Q: What does PET-OMat-S (machine-learned potential) give for CdMg5Se7Zn [Imm2]?
A: The heat of formation is -1.00 eV/atom.

Task: estimate the r2SCAN+rVV10 result for ordered Mg0.25Cd0.75O [Cmc21] (remark: doubtful: it includes the strain energy of another functional's geometry).
Answer: heat of formation -1.63 eV/atom

Q: What does PET-OMat-S (machine-learned potential) give for As2BeGe [R3m]?
A: The heat of formation is -0.13 eV/atom.

Task: estimate the DFT (LDA) result for ordered Sn0.5Ge0.5O2 [I41md] (remark: doubtful: it includes the strain energy of another functional's geometry).
Answer: heat of formation -1.97 eV/atom

Task: estimate the DFT (PBEsol) result for NbO10TaV2 [Pm] (remark: doubtful: it relaxed to a cell whose proportions differ from the given one's by over 8%).
Answer: heat of formation -2.49 eV/atom

Q: What does rev-vdW-DF2 give for a two-dimensional structure of ordered Hf0.75Ti0.25S2 [P2/m] (1-layer slab) (remark: doubtful: it includes the strain energy of another functional's geometry)?
A: The heat of formation is -1.61 eV/atom.

Task: estimate the DFT (PBEsol) result for ordered PdTe1.75S0.25 [R3] (remark: doubtful: it includes the strain energy of another functional's geometry).
Answer: heat of formation -0.29 eV/atom

Task: estimate the PBE+D4 result for Al3As6Ga2In [Cm].
Answer: heat of formation -0.33 eV/atom

Q: What does DFT (LDA) give for FTaV [Cm]?
A: The heat of formation is -0.99 eV/atom.

Task: estimate the r2SCAN+D3(BJ) result for a two-dimensional structure of GeS2Se2Sn [P2/m] (1-layer slab) (remark: doubtful: it includes the strain energy of another functional's geometry).
Answer: heat of formation -0.29 eV/atom

Task: estimate the LAK result for Si6GeC2Sn3 [Cm] (remark: doubtful: it includes the strain energy of another functional's geometry).
Answer: heat of formation 0.50 eV/atom

Q: What does MACE-MPA-0 (machine-learned potential) give for a sheet of CdSn3O4 [Amm2] (1 layer) (remark: doubtful: it includes the strain energy of another functional's geometry)?
A: The heat of formation is -1.24 eV/atom.

Task: estimate the DFT (LDA) result for LaSi2NbO8 [I-4m2] (remark: doubtful: it includes the strain energy of another functional's geometry).
Answer: heat of formation -3.19 eV/atom

Task: estimate the MACE-MPA-0 (machine-learned potential) result for TiW [P21/m].
Answer: heat of formation -0.02 eV/atom

Task: estimate the DFT (PBEsol) result for AlInN6Sc4 [C2/m].
Answer: heat of formation -1.52 eV/atom

Q: What does DFT (r2SCAN) give for ordered Si0.5Sn0.125Ge0.375 [P-43m]?
A: The heat of formation is 0.08 eV/atom.

In the lab, Si3N4 (P31c) shows a formation enthalpy of -828.9 kJ/mol (α).
Task: estimate the DFT (PBE) result for alpha-trisilicon tetranitride (remark: doubtful: it includes the strain energy of another functional's geometry).
Answer: heat of formation -1.10 eV/atom

Q: What does PET-MAD-S 1.6 (machine-learned potential) give for Ga4PBi2Sb [I-42m]?
A: The heat of formation is -0.14 eV/atom.

Task: estimate the DFT (LDA) result for CuAlSSe [Cc].
Answer: heat of formation -0.78 eV/atom

Task: estimate the DFT (r2SCAN) result for Bi4P4S3Te3 [P2/m] (remark: doubtful: it includes the strain energy of another functional's geometry).
Answer: heat of formation 0.17 eV/atom

Q: What does DFT (PBEsol) give for Ge2NiTi [Pmn21]?
A: The heat of formation is -0.40 eV/atom.

Q: What does MACE-MPA-0 (machine-learned potential) give for GeHfO8SiZr [I-4m2]?
A: The heat of formation is -3.01 eV/atom.

Q: What does DFT (PBEsol) give for wurtzite Si0.5Ge0.5 [P63mc]?
A: The heat of formation is 0.04 eV/atom.

Q: What does r2SCAN+D3(BJ) give for a two-dimensional structure of HfS2Se2Zr [Cm] (1-layer slab)?
A: The heat of formation is -1.64 eV/atom.

Task: estimate the PET-OMAD-S (machine-learned potential) result for ordered Ge1.5Sn1.5N4 [R-3m].
Answer: heat of formation -0.01 eV/atom

Q: What does MACE-MPA-0 (machine-learned potential) give for 1T-CNb2S2 [P-3m1] (remark: doubtful: it includes the strain energy of another functional's geometry)?
A: The heat of formation is -0.87 eV/atom.

Measurements on PdSn4 (Ccce) find a formation enthalpy of -135 kJ/mol.
Task: estimate the DFT (r2SCAN) result for PdSn4 [Ccce].
Answer: heat of formation -0.17 eV/atom

Q: What does DFT (r2SCAN) give for lanthanum dodecaboride [Fm-3m] (remark: doubtful: it includes the strain energy of another functional's geometry)?
A: The heat of formation is -0.19 eV/atom.

Q: What does DFT (LDA) give for WTiV2O8 [Pm] (remark: doubtful: it includes the strain energy of another functional's geometry)?
A: The heat of formation is -2.78 eV/atom.

Q: What does DFT (PBE) give for BeMgO2 [Cm]?
A: The heat of formation is -2.56 eV/atom.

Q: What does rev-vdW-DF2 give for ordered TiSe1.5Te0.5 [P3m1] (remark: doubtful: it includes the strain energy of another functional's geometry)?
A: The heat of formation is -0.91 eV/atom.

Task: estimate the DFT (PBEsol) result for Rb4PCl [Pmn21].
Answer: heat of formation -0.76 eV/atom